DFT results

* Al2BiLaO6 [P4/nbm]: PBEsol mean electron mass 0.59 m_e
* C2N2TaW3 [Pmm2], +1% biaxial strain in the (001) plane: PBEsol volume 10 Å³/atom
* Cd5S4Se [R3m], at 6 GPa: mBJ mean electron mass 0.23 m_e
* Co4NiSi10 [C2/m], -0.8% uniaxial strain along [001]: PBE lattice constant a 12.60 Å, lattice constant b 3.808 Å, lattice constant c 9.281 Å, density 4.951 g/cm³, mean distance to the nearest neighbour 2.310 Å, shortest distance from Si to its first shell of neighbours 2.295 Å
* yttrium hexaboride [Pm-3m], +2.25% biaxial strain in the (111) plane: CHGNet 0.3.0 (machine-learned potential) energy relative to the unstrained cell 0.407 meV/atom, mean in-plane stress, positive in tension 1.711 GPa
* C5NbTa4 [R-3m], +2% biaxial strain in the (0001) plane: LDA strain normal to the (0001) plane -1.474 %
* ZnSiN2 [P3m1]: HSE03 calculated band gap 1.6 eV
* magnesium monoxide [F-43m]: PBEsol volume 12 Å³/atom; vs measured: MgO (Fm-3m): volume = 9.31 Å³/atom (296 K, diffraction)
* copper indium ditelluride [P4/mmm]: LDA volume 24 Å³/atom; vs measured: CuInTe2 (I-42d): volume = 29.33 Å³/atom (diffraction)
* Co2Fe5MnNi2 [P4/mmm]: PBEsol density of states within about 0.2 eV of the Fermi level 1.233 states/eV per atom, spin polarisation near the Fermi level -43.32 %, largest spin moment on one atom 2.682 μB
* Cd3Mg3O8Sn2 [Pmm2]: RPBE calculated band gap 0.0 eV
* PtS4Zr [C2/m]: PBE+D3(BJ) lowest optical phonon at the zone centre (negative if imaginary) -121.5 cm⁻¹